boron nitride (BN) [Fmm2, No. 42], biaxial ε_∥ = -1.2%, (010) plane; GW (G0W0@PBE); calculated band gap 5.02 eV; vs experimental value: unstrained BN (h-BN, P63/mmc): band gap 6.1 eV
AlB3N2P2, free-standing 2D crystal, biaxial in-plane strain ε = +1.5%; PBE; calculated band gap 1.85 eV
AlInP2 [P-4m2, No. 115], biaxial ε_∥ = -1%, (001) plane; PBE; calculated band gap 1.58 eV; vs experimental value: Al0.5In0.5P (alloy, F-43m): smallest direct gap 2.69 eV (film, 5 K)
HgSe2Zn [C2/m, No. 12], constrained to the HgZnTe2 lattice; r²SCAN+D3(BJ); calculated band gap 0.00 eV
FeGeSn [Ima2, No. 46], (001)-layered antiferromagnetic order; PBE; calculated band gap 0.00 eV
MoSe2SnTe2 [P-6m2, No. 187]; PBE+rVV10L; calculated band gap 0.00 eV
In2PSb [R3m], +0.75% uniaxial strain along [0001]; PBEsol; calculated band gap 0.00 eV
MgZn2O3 [C2221]; AM05; calculated band gap 1.63 eV; vs experimental value: MgZn2O3 (alloy, P63mc): band gap 3.99 eV (film, optical transmission)